- Cd3BeS2Te2 [R3m]: PBEsol V/N 26.2 Å³ per atom
- BeCdZn4S2TeSe3 [P1]: PBEsol V/N 21.9 Å³ per atom
- Sc2CO [R-3m]: BEEF-vdW V/N 13.8 Å³ per atom
- KGaGeBrCl5 [P1]: PBEsol V/N 28.6 Å³ per atom
- Ag4Ge2Te5S [Cm]: HSE06 V/N 29.9 Å³ per atom
- NiAlGe [F-43m]: PET-OMAD-S (machine-learned potential) V/N 14.5 Å³ per atom
- ZrFeRhGa [F-43m], at 9 GPa: MS-B86bl V/N 14.0 Å³ per atom
- BaMnSO [P21/m]: r2SCAN+rVV10 V/N 19.8 Å³ per atom
- Al2NP [P3m1], at 1.5 GPa: r2SCAN V/N 14.8 Å³ per atom
- CH5NO2 [Pc], at 4 GPa: rVV10 V/N 7.4 Å³ per atom
- YScIn2N4 [P-42m]: TM V/N 15.9 Å³ per atom
- TiVSn2O8 [Immm]: PET-OMat-S+D3(BJ) (machine-learned potential) V/N 11.4 Å³ per atom
- V3IrPt2 [C2/m]: OFR2 V/N 13.7 Å³ per atom
- hexagonal TiB2: CHGNet 0.3.0 (machine-learned potential) V/N 8.6 Å³ per atom [experimental value: volume 8.59 Å³/atom (diffraction)]
- BaCaPtAl [R3m]: PBEsol V/N 32.4 Å³ per atom
- InGa3N3Sb [Pm]: r2SCAN V/N 17.5 Å³ per atom
- Zr3SeS5 [R3], +1% biaxial strain in the (0001) plane: HSE06+D3 V/N 24.1 Å³ per atom
- CuAlTe2 [R3m], uniaxially strained by +1.5% along [1-100]: PBEsol V/N 27.0 Å³ per atom
- Pd5PtAg2 [P2/m]: LDA V/N 14.6 Å³ per atom
- Zn3HgW2O8 [P1]: PET-MAD-S 1.6 (machine-learned potential) V/N 14.1 Å³ per atom
- YTeBr [Pmmn], +2% biaxial strain in the (001) plane: r2SCAN+rVV10 V/N 35.9 Å³ per atom
- SrNi2SiGe [Fmm2]: PBEsol V/N 16.7 Å³ per atom
- ZrTiCl5F [I4mm]: PBEsol (remark: not the ground state) V/N 26.6 Å³ per atom
- B3AsPSb [Cm]: PET-OMat-S (machine-learned potential) V/N 14.5 Å³ per atom
- V2Te [P4/nmm]: HSE06+D3(BJ) V/N 16.4 Å³ per atom
- In4AsP2Te [Cmmm]: rev-vdW-DF2 V/N 24.3 Å³ per atom
- Hf2SSe2Te [P3m1]: r2SCAN+rVV10 V/N 26.1 Å³ per atom
- NbWMoS6 [Cm]: GFN1-xTB (tight binding) V/N 16.7 Å³ per atom
- HgCd6SeTe6 [R3m]: LDA V/N 32.7 Å³ per atom
- Hf3Co2Cu [P4/mmm]: PBEsol V/N 15.5 Å³ per atom
- Mg2Sn2P3As [C2], +0.75% biaxial strain in the (001) plane: HISS V/N 25.4 Å³ per atom
- Ti2MoGa [P4/mmm]: LDA V/N 14.9 Å³ per atom